| compound | symmetry | system | method | result | experiment |
|---|---|---|---|---|---|
| monoclinic LiTaMoO6 | P21/c | gap: G0W0, wavelength: 285, thickness: 500 | an independent-particle absorption spectrum (r2SCAN, shifted to G0W0's gap) | calculated height of the onset of absorption above the band gap 0.08 eV; refractive index at 285 nm 3.31; birefringence at 285 nm 0.182 | - |
| triclinic NbS2ICl | P-1 | gap: HSE06, wavelength: 1550, thickness: 500 | an independent-particle absorption spectrum (r2SCAN, shifted to HSE06's gap) | calculated height of the onset of absorption above the band gap 0.51 eV; spread of the onset of absorption between polarisations 0.52 eV; absorption coefficient at 1550 nm 0.00 per μm; limiting solar efficiency of a film 500 nm thick 9.7 %; refractive index at 1550 nm 2.54; birefringence at 1550 nm 0.252 | - |
| rhombohedral NaInZrBr6 | R3 | gap: HSE06, wavelength: 589, thickness: 500 | an independent-particle absorption spectrum (r2SCAN, shifted to HSE06's gap) | calculated height of the onset of absorption above the band gap 0.11 eV; spread of the onset of absorption between polarisations 0.00 eV; absorption coefficient at 589 nm 0.00 per μm; limiting solar efficiency of a film 500 nm thick 4.2 %; refractive index at 589 nm 2.29; birefringence at 589 nm 0.249 | - |
| monoclinic Rb3BN2 | C2/c | gap: HSE06, wavelength: 589, thickness: 500 | an independent-particle absorption spectrum (r2SCAN, shifted to HSE06's gap) | calculated height of the onset of absorption above the band gap 0.96 eV; spread of the onset of absorption between polarisations 0.33 eV; absorption coefficient at 589 nm 0.00 per μm; limiting solar efficiency of a film 500 nm thick 2.5 %; refractive index at 589 nm 1.90; birefringence at 589 nm 0.188 | - |
| tetragonal InAlSb2 | P-4m2 | gap: HSE06, wavelength: 589, thickness: 500 | an independent-particle absorption spectrum (r2SCAN+rVV10, shifted to HSE06's gap) | calculated height of the onset of absorption above the band gap 0.10 eV; spread of the onset of absorption between polarisations 0.18 eV; absorption coefficient at 589 nm 7.71 per μm; limiting solar efficiency of a film 500 nm thick 29.6 %; refractive index at 589 nm 4.37; birefringence at 589 nm 0.048 | - |
| Ca4SnTe5 | I4/m | gap: HSE06, wavelength: 589, thickness: 500 | an independent-particle absorption spectrum (r2SCAN, shifted to HSE06's gap) | calculated height of the onset of absorption above the band gap 0.08 eV; refractive index at 589 nm 2.45; birefringence at 589 nm 1.040 | - |
| Ge2ON2 | Cmc21 | gap: HSE06, wavelength: 589, thickness: 500 | an independent-particle absorption spectrum (r2SCAN+rVV10, shifted to HSE06's gap) | calculated height of the onset of absorption above the band gap 0.27 eV; spread of the onset of absorption between polarisations 0.59 eV; absorption coefficient at 589 nm 0.00 per μm; limiting solar efficiency of a film 500 nm thick 0.0 %; refractive index at 589 nm 1.94; birefringence at 589 nm 0.095 | Ge2ON2 (phase not stated): refractive index = 1.8 (film, GeO2 layer nitrided by long ammonia anneal) |
| AgGaTe2 | I-42d | gap: HSE06, wavelength: 589, thickness: 500 | an independent-particle absorption spectrum (r2SCAN+rVV10, shifted to HSE06's gap) | calculated height of the onset of absorption above the band gap 0.16 eV; spread of the onset of absorption between polarisations 0.17 eV; absorption coefficient at 589 nm 7.58 per μm; limiting solar efficiency of a film 500 nm thick 29.1 %; refractive index at 589 nm 3.72; birefringence at 589 nm 0.004 | refractive index = 3 (infrared refractive index), size of the birefringence = 0.017 (at 15000 nm) |
| monoclinic niobium oxydibromide (NbOBr2) | P2 | gap: HSE06, wavelength: 589, thickness: 500 | an independent-particle absorption spectrum (r2SCAN, shifted to HSE06's gap) | calculated height of the onset of absorption above the band gap 0.41 eV; refractive index at 589 nm 2.48; birefringence at 589 nm 0.643 | - |
| trigonal Ba2CdI3Br3 | P31m | gap: HSE06, wavelength: 589, thickness: 500 | an independent-particle absorption spectrum (r2SCAN+rVV10, shifted to HSE06's gap) | calculated height of the onset of absorption above the band gap 0.14 eV; spread of the onset of absorption between polarisations 0.08 eV; absorption coefficient at 589 nm 0.00 per μm; limiting solar efficiency of a film 500 nm thick 3.3 %; refractive index at 589 nm 2.18; birefringence at 589 nm 0.102 | - |
| orthorhombic Ge2SiC3 | Cmc21 | gap: HSE06, wavelength: 589, thickness: 500 | an independent-particle absorption spectrum (r2SCAN, shifted to HSE06's gap) | calculated height of the onset of absorption above the band gap 1.40 eV; spread of the onset of absorption between polarisations 0.35 eV; absorption coefficient at 589 nm 0.00 per μm; limiting solar efficiency of a film 500 nm thick 0.1 %; refractive index at 589 nm 2.71; birefringence at 589 nm 0.048 | - |
| orthorhombic K2NaGaP2 | Ibam | gap: HSE06, wavelength: 589, thickness: 500 | an independent-particle absorption spectrum (r2SCAN, shifted to HSE06's gap) | calculated height of the onset of absorption above the band gap 0.19 eV; spread of the onset of absorption between polarisations 0.15 eV; absorption coefficient at 589 nm 0.00 per μm; limiting solar efficiency of a film 500 nm thick 13.6 %; refractive index at 589 nm 2.81; birefringence at 589 nm 0.182 | - |
| Li3Ge4Cl11 | C2 | gap: HSE06, wavelength: 589, thickness: 500 | an independent-particle absorption spectrum (r2SCAN+D4, shifted to HSE06's gap) | calculated height of the onset of absorption above the band gap 0.07 eV; refractive index at 589 nm 2.11; birefringence at 589 nm 0.370 | - |
| WOSCl | C2 | gap: HSE06, wavelength: 589, thickness: 500 | an independent-particle absorption spectrum (r2SCAN+rVV10, shifted to HSE06's gap) | calculated height of the onset of absorption above the band gap 0.94 eV; spread of the onset of absorption between polarisations 0.07 eV; absorption coefficient at 589 nm 0.15 per μm; limiting solar efficiency of a film 500 nm thick 8.4 %; refractive index at 589 nm 2.80; birefringence at 589 nm 0.355 | - |
| trigonal dilithium hexafluorozirconate (Li2ZrF6) | P-31m | gap: HSE06, wavelength: 410, thickness: 500 | an independent-particle absorption spectrum (r2SCAN, shifted to HSE06's gap) | calculated height of the onset of absorption above the band gap 0.09 eV; spread of the onset of absorption between polarisations 0.04 eV; absorption coefficient at 410 nm 0.00 per μm; limiting solar efficiency of a film 500 nm thick 0.0 %; Abbe number 83.6 | - |
| monoclinic K2NbO3(OH) | Cm | gap: HSE06, wavelength: 589, thickness: 500 | an independent-particle absorption spectrum (r2SCAN, shifted to HSE06's gap) | calculated height of the onset of absorption above the band gap 0.77 eV; refractive index at 589 nm 1.94; birefringence at 589 nm 0.081 | - |
| orthorhombic Li3AuS2 | Ibam | gap: HSE06, wavelength: 589, thickness: 500 | an independent-particle absorption spectrum (r2SCAN+rVV10, shifted to HSE06's gap) | calculated height of the onset of absorption above the band gap 0.59 eV; spread of the onset of absorption between polarisations 0.49 eV; absorption coefficient at 589 nm 0.00 per μm; limiting solar efficiency of a film 500 nm thick 2.6 %; refractive index at 589 nm 2.45; birefringence at 589 nm 0.058 | - |
| CsSbS2 | C2/c | gap: HSE06, wavelength: 589, thickness: 500 | an independent-particle absorption spectrum (r2SCAN+rVV10, shifted to HSE06's gap) | calculated height of the onset of absorption above the band gap 0.19 eV; spread of the onset of absorption between polarisations 0.45 eV; absorption coefficient at 589 nm 0.00 per μm; limiting solar efficiency of a film 500 nm thick 8.3 %; refractive index at 589 nm 2.41; birefringence at 589 nm 0.700 | - |
| CaBeB2O5 | I-4 | gap: HSE06, wavelength: 589, thickness: 500 | an independent-particle absorption spectrum (r2SCAN, shifted to HSE06's gap) | calculated height of the onset of absorption above the band gap 0.86 eV; spread of the onset of absorption between polarisations 1.15 eV; absorption coefficient at 589 nm 0.00 per μm; limiting solar efficiency of a film 500 nm thick 0.0 %; refractive index at 589 nm 1.52; birefringence at 589 nm 0.018 | - |
| trigonal TeSe | P3221 | gap: HSE06, wavelength: 589, thickness: 500 | an independent-particle absorption spectrum (r2SCAN+D4, shifted to HSE06's gap) | calculated height of the onset of absorption above the band gap 0.10 eV; spread of the onset of absorption between polarisations 0.21 eV; absorption coefficient at 589 nm 23.35 per μm; limiting solar efficiency of a film 500 nm thick 29.0 %; refractive index at 589 nm 4.53; birefringence at 589 nm 1.288 | TeSe (phase not stated): refractive index = 2.8 (film, at 550 nm) |
| monoclinic antimony selenide iodide (SbSeI) | C2/m | gap: own, wavelength: 589, thickness: 500 | r2SCAN+D4 | calculated height of the onset of absorption above the band gap 0.29 eV; calculated Kane energy of the transition across the least direct gap 0.00 eV; spread of the onset of absorption between polarisations 0.23 eV; absorption coefficient at 589 nm 15.12 per μm; limiting solar efficiency of a film 500 nm thick 22.9 %; refractive index at 589 nm 4.43 | - |
| monoclinic Y2O2(O2) | C2/m | gap: HSE06, wavelength: 589, thickness: 500 | an independent-particle absorption spectrum (r2SCAN+rVV10, shifted to HSE06's gap) | calculated height of the onset of absorption above the band gap 0.25 eV; refractive index at 589 nm 1.94; birefringence at 589 nm 0.152 | - |
| triclinic Li3La7(BO3)8 | P1 | gap: HSE06, wavelength: 266, thickness: 500 | an independent-particle absorption spectrum (r2SCAN, shifted to HSE06's gap) | calculated height of the onset of absorption above the band gap 0.15 eV; refractive index at 266 nm 1.92; birefringence at 266 nm 0.082 | - |
| rhombohedral KLuO2 | R-3m | gap: HSE06, wavelength: 589, thickness: 500 | an independent-particle absorption spectrum (r2SCAN, shifted to HSE06's gap) | calculated height of the onset of absorption above the band gap 0.04 eV; refractive index at 589 nm 1.86; birefringence at 589 nm 0.069 | - |